HSE predicts that beryllium mercury zinc telluride (Be₃HgZn₂Te₆) in #8 has a volume per atom of 26.5 A^3/atom.
HSE gives Ga_Zn in Zn₂Si₃O₈ in #12 (1 out of 6) a calculated maximum gap around the Fermi energy of 3.433 eV, a calculated energy gap between occupied and unoccupied states of 0.973 eV, a total spin magnetic moment of the cell of 1 μB and a max. atomic spin moment m_s of 0.159 μB.
HSE06+D3 gives a free-standing 2D crystal of InClBr₂ in #1 (1L) a cleavage energy of 0.12 J/m².
GGA-PBEsol gives ZrSc₃Co₈Al₄ intermetallic in #221 a density of states within about 0.4 eV of the Fermi energy of 0.543 states/eV per atom, a VRH shear modulus G of 73.03 GPa, a VRH Young's modulus of 190.2 GPa, a stiffness matrix element C11 of 234.3 GPa, a stiffness matrix element C12 of 123.0 GPa and a stiffness matrix element C44 of 87.58 GPa.
DFT-LDA gives cubic Laves phase CeNi₂ a density of states within about 0.4 eV of the Fermi energy of 2.296 states/eV per atom.
PET-OMat-S (machine-learned potential) gives VPd3 in Pm-3m a VRH shear modulus G of 81.71 GPa, a VRH Young's modulus of 211.9 GPa, a stiffness matrix element C11 of 243.3 GPa, a stiffness matrix element C12 of 138.6 GPa, a stiffness matrix element C44 of 110.1 GPa and an isotropic Poisson ratio (VRH) of 0.296. Measurements on VPd3 (I4/mmm) find a shear modulus of 75.5 GPa (ultrasonic sound velocities at 10 MHz).
r²SCAN gives potassium rhodium selenide (KRhSe₂) in #166 an a of 3.854 Å, a lattice parameter c of 21.34 Å, a density of 5.443 g/cc, a mean NN distance of 2.709 Å and a min. internuclear distance of 2.535 Å.
HSE predicts that scandium silicide (Sc₅Si₆) in #10 has a density of states within about 0.4 eV of the Fermi energy of 0.333 states/eV per atom.